Calculated properties

VWSe3Te [P3m1], on the lattice of NbWSe3Te | r2SCAN+D3(BJ) (remark: doubtful: the gap is so narrow that the bands may be crossed or inverted) | calculated electronic band gap 0.0 eV
γ′-GaSe | HSE06+D3 | calculated electronic band gap 1.8 eV; vs experiment: GaSe (P-6m2): band gap 1.94 eV (band-edge photoluminescence peak)
In₄IrPdLa₂ [Amm2] | optB88-vdW | calculated electronic band gap 0.0 eV
W₂TiCN₂ [Cm] | HSEsol | calculated electronic band gap 0.0 eV
Sr₆STeSe₄ [C2/m], on the lattice of Ba6STeSe4 | r2SCAN | calculated electronic band gap 2.8 eV
Ga₂Cu₃Ni [P-3m1] | rev-vdW-DF2 | calculated electronic band gap 0.0 eV
HfSi₃C₄ [P-4m2] | r2SCAN | calculated electronic band gap 0.9 eV
CdZnLa₂Cs₂Se₆ [Amm2] | HSE06 | calculated electronic band gap 3.1 eV
Zr₃Se₂Te₄ [P-3m1] | rVV10 | calculated electronic band gap 0.0 eV
Zr₃GeO₈ [P-43m] | MVS | calculated electronic band gap 4.6 eV
SrPt3Al2 [P6/mmm] | rMS-RPBEl | calculated electronic band gap 0.0 eV
InSr₅ [R32] | PBEsol | calculated electronic band gap 0.0 eV
OsNbAs [F-43m], on the lattice of NbOsSb | PBEsol | calculated electronic band gap 0.0 eV
In₂Mg₂O₅ [R3m] | r2SCAN+D3(BJ) | calculated electronic band gap 2.0 eV
Sn3Si2 [Imm2] | HISS (remark: doubtful) | calculated electronic band gap 0.4 eV
TiBr₂ [R3m] | HSE06+D3 | calculated electronic band gap 1.1 eV
Ag₂Tl₂Rb₃CsTe₄ [Pm] | r2SCAN+SOC | calculated electronic band gap 1.4 eV
InCu₂Rh₃ [P4/mmm], on the lattice of Rh3Zn2In | HSE12s | calculated electronic band gap 0.0 eV
vacancy-ordered double perovskite ZrCs₂Br₆ [Fm-3m] | r2SCANh | calculated electronic band gap 3.9 eV; vs experiment: ZrCs2Br6 (Fm-3m): optical gap 3.76 eV (nanostructure, UV-visible absorption onset)
Cd₄BeS₅ [I-4], at 2 GPa | HISS+SOC | calculated electronic band gap 3.1 eV
SnMg₄Se₅ [Immm] | PBEsol+D3(BJ) | calculated electronic band gap 0.4 eV
PdPtLa₂P₂ [P-6m2], +1% biaxial strain in the (0001) plane | HSE06 | calculated electronic band gap 0.0 eV
AuLaOS [Cmme] | TPSS | calculated electronic band gap 0.9 eV
Rb2NaP [P63/mmc], +0.75% biaxial strain in the (0001) plane | HSE06 | calculated electronic band gap 0.8 eV